{"formula": "Al6 C3 N2", "sg": "R-3m, #166", "xc": "hybrid DFT (HSE06)", "remark": "doubtful", "computed widest gap near the Fermi level [eV]": 0.241}
{"formula": "GST124", "sg": "R3m, #160", "xc": "rev-vdW-DF2", "computed widest gap near the Fermi level [eV]": 0.225, "computed gap between filled and empty levels [eV]": 0.225}
{"formula": "In5AlN6", "sg": "P3m1", "case": "neutral In vacancy (site 2 of 5), 36-atom cell", "xc": "B3LYP", "computed widest gap near the Fermi level [eV]": 1.078, "computed gap between filled and empty levels [eV]": 1.078, "net spin moment of the cell [μB]": 3, "largest spin moment on one atom [μB]": 0.540}
{"formula": "ordered Sn0.5Ge1.5SiN4", "sg": "Pm, #6", "xc": "HSE06@PBE", "computed widest gap near the Fermi level [eV]": 3.735, "computed gap between filled and empty levels [eV]": 3.735}
{"formula": "ordered MgSn0.5Si0.5N2", "sg": "I-4, #82", "xc": "HSE06@PBE", "computed widest gap near the Fermi level [eV]": 3.388, "computed gap between filled and empty levels [eV]": 3.388}
{"formula": "Mg1 O3 Zn2", "sg": "Pmm2, #25", "case": "Y at the Mg position (Y_Mg), 1/8 substitution", "xc": "DFT (r2SCAN)", "computed widest gap near the Fermi level [eV]": 1.739, "computed gap between filled and empty levels [eV]": 0.000, "expt.": "Mg1 O3 Zn2 (alloy, P63mc): band gap = 3.99 eV (film, optical transmission)"}
{"formula": "Mg2GeSiO6", "sg": "R3", "xc": "DFT (PBE)", "computed widest gap near the Fermi level [eV]": 4.745, "computed gap between filled and empty levels [eV]": 4.745}
{"formula": "Al1 Ga1 O3", "sg": "Cc, #9", "case": "neutral Ga interstitial (Ga_i), supercell size: 30 atoms", "xc": "DFT (PBE)", "computed widest gap near the Fermi level [eV]": 2.386, "computed gap between filled and empty levels [eV]": 0.000, "expt.": "Al1 Ga1 O3 (alloy, R-3c): band gap = 6.45 eV (film, XPS energy-loss onset)"}
{"formula": "zirconium molybdate", "case": "Nb at the Mo position (Nb_Mo) in a sheet, 25% Nb doping", "xc": "HSE06@PBE", "remark": "doubtful: the cells may differ in a second way, such as a distortion that only some of them made, so their differences needn't come from the stated change", "computed widest gap near the Fermi level [eV]": 2.911, "computed gap between filled and empty levels [eV]": 2.046, "largest spin moment on one atom [μB]": 0.428}
{"formula": "vacancy-ordered double perovskite rubidium hexachlorotellurate", "sg": "Fm-3m, #225", "case": "neutral Cl-site vacancy (V_Cl), supercell size: 36 atoms", "xc": "PBEsol0", "remark": "doubtful", "computed widest gap near the Fermi level [eV]": 2.396, "expt.": "undoped Rb2TeCl6 (Fm-3m): optical gap = 2.38 eV (300 K, diffuse reflectance)"}
{"formula": "ordered Mg0.5Zn0.5Rh2O4", "sg": "F-43m, #216", "case": "neutral O-site vacancy (V_O) (next to 3 Rh and 1 Zn), supercell size: 28 atoms", "xc": "DFT-LDA", "computed widest gap near the Fermi level [eV]": 0.557, "computed gap between filled and empty levels [eV]": 0.557}
{"formula": "InGa3O6", "sg": "Cm", "case": "neutral O vacancy (site 1 of 6), 30-atom cell", "xc": "HSE06@PBE", "computed widest gap near the Fermi level [eV]": 2.917, "computed gap between filled and empty levels [eV]": 2.917, "expt.": "In0.5Ga1.5O3 (alloy, monoclinic beta-Ga2O3 type (dominant), C2/m): band gap = 4.55 eV (film)"}